δ-vanadium nitride by MS2 -> density of states within about 0.2 eV of the Fermi level 0.782 states/eV per atom
corderoite (Cl2Hg3S2) in I213, No. 199 by r2SCAN (remark: without LO-TO splitting) -> top optical phonon 311 cm-1
Cd6SSe5 in P3m1, No. 156 by PET-OMat-S+D3(BJ) (machine-learned potential) -> volume 28.1 Å³/atom
Ge3Ni3PtSi in Pm, No. 6, (001) in-plane biaxial strain of -1.6% by PBE -> density of states within about 0.2 eV of the Fermi level 0.340 states/eV per atom, energy relative to the unstrained cell 5.364 meV/atom, mean in-plane stress, positive in tension -3.824 GPa
Al2B3GaN6 in Amm2, No. 38, at 2 gigapascals by PET-OMAD-S+D3(BJ) (machine-learned potential) -> volume 10.4 Å³/atom
tin diselenide (SnSe2), 2D form, with the lattice vectors of ZrSe2 by PBEsol -> electron affinity 5.15 eV
gallium(II) sulfide (GaS) in P-6m2, No. 187 by optB88-vdW -> volume 22.3 Å³/atom; vs measured: GaS (P63/mmc): volume = 21.57 Å³/atom (diffraction)
Ge2NiRu2Si in P3m1, No. 156, at 6 gigapascals by PBEsol -> volume 12.6 Å³/atom
gallium phosphide (GaP) in R-3m, No. 166, (10-10) in-plane biaxial strain of -1.6% by PBE (remark: without LO-TO splitting) -> top optical phonon 463 cm-1; vs measured: unstrained GaP (zinc blende, F-43m): highest zone-centre phonon = 367 cm⁻¹ (Raman spectroscopy)
PZT 50/50 (Pb2ZrTiO6) in I4mm, No. 107, (001) in-plane biaxial strain of -1.6% by LDA -> theoretical smallest direct gap 2.723 eV
Bi2BrClMg4 in P2/m, No. 10 by PET-OMat-S (machine-learned potential) (remark: doubtful: the cells may differ in a second way, such as a distortion that only some of them made, so their differences needn't come from the stated change) -> lowest optical phonon at the zone centre (negative if imaginary) -26.48 cm⁻¹
wolframite-type nickel tungstate, uniaxial strain ε = +1% along [100] by SevenNet-l3i5 (machine-learned potential) (remark: not the ground state; without LO-TO splitting) -> top optical phonon 842 cm-1; vs measured: unstrained NiWO4 (monoclinic wolframite, P2/c): highest zone-centre phonon = 892 cm⁻¹ (single crystal, 300 K, polarized Raman scattering)
rock-salt CdS in Fm-3m by GW (G0W0 from PBE) -> theoretical band gap 0.87 eV; vs measured: CdS (phase not stated): band gap = 2.4 eV (bulk macrocrystals)
beta-HGaO2 in Pmn21, +1% biaxial strain in the (001) plane by r2SCAN -> energy relative to the unstrained cell 1.629 meV/atom, mean in-plane stress, positive in tension 3.226 GPa
MnNi3 in P4/mmm, No. 123 by PW91 -> net moment 0.77 μB/atom; vs measured: MnNi3 (Cu3Au type (L1_2), Pm-3m): saturation moment per atom = 1.02 μB
AsBiFe2O6 in R3, No. 146, (0001) in-plane biaxial strain of +3% by PET-OMat-S (machine-learned potential) -> energy relative to the unstrained cell 15.40 meV/atom, mean in-plane stress, positive in tension 5.986 GPa
anti-Ruddlesden-Popper Ca4Sb2O in I4/mmm, +1.6% biaxial strain in the (001) plane, other dimensions held by PBEsol -> lowest optical phonon at the zone centre (negative if imaginary) 76.39 cm⁻¹
CaZn2 in P6/mmm, No. 191, (0001) in-plane biaxial strain of +2% by PBE+D3(BJ) -> density of states within about 0.2 eV of the Fermi level 0.661 states/eV per atom, mean Fermi velocity 5.680 10⁵ m/s
FePI in Pmn21 by PBEsol -> volume 17.7 Å³/atom
Ga in I-43d, +3% uniaxial strain along [110] by PBE -> theoretical band gap 0.00 eV; vs measured: unstrained Ga (Cmce): band gap = 0 eV (a metal, no gap)
sodium manganese dioxide (NaMnO2) in P-1, No. 2 by PBEsol (remark: doubtful) -> hole mass (harmonic mean over directions) 2.416 m_e
AlAuCl6Na2 in P4/mmm, No. 123 by PBEsol (remark: doubtful) -> density of states within about 0.2 eV of the Fermi level 0.061 states/eV per atom
Cu6GeZn in P-6m2, No. 187, uniaxial strain ε = +2% along [0001] by MS2 -> density of states within about 0.2 eV of the Fermi level 0.295 states/eV per atom
Co7Fe8Ni in P4/mmm, No. 123, at 9 gigapascals by LDA (VWN) -> density of states within about 0.4 eV of the Fermi level 0.962 states/eV per atom, spin polarisation near the Fermi level -56.38 %, largest spin moment on one atom 2.686 μB
1T-tantalum diselenide, (0001) in-plane biaxial strain of -1.5% by LDA -> volume 20.1 Å³/atom; vs measured: unstrained TaSe2 (P63/mmc): volume = 21.67 Å³/atom (diffraction)
Hg5SSe3Te in Imm2, No. 44 by PET-OMat-S (machine-learned potential) -> bulk modulus 40 GPa
H4KN2Tl in Pm, No. 6 by AM05 (remark: doubtful: it includes the strain energy of another functional's geometry) -> energy of formation -0.14 eV/atom
Co3FeMnPt3 in Pmmm, No. 47 by LDA (remark: doubtful) -> net moment 1.04 μB/atom
As2In4PSb in P3m1, No. 156, P3m1 ordered phase, 30% dissimilar pairs by PET-MAD-S 1.6+D3(BJ) (machine-learned potential) -> energy relative to the P3m1 order with 20% unlike pairs -0.484 meV/atom
Al2GaIn3Se4Te2, 2D form, +0.75% uniaxial strain along the shortest lattice vector by PBE+D4 -> mean electron mass 0.21 m_e
Au5PdSn6 in P-3m1, No. 164 by PBE -> density of states within about 0.4 eV of the Fermi level 0.382 states/eV per atom
Br6Cu2KLi in I-4m2, No. 119, at 1.5 gigapascals by PBEsol -> volume 24.4 Å³/atom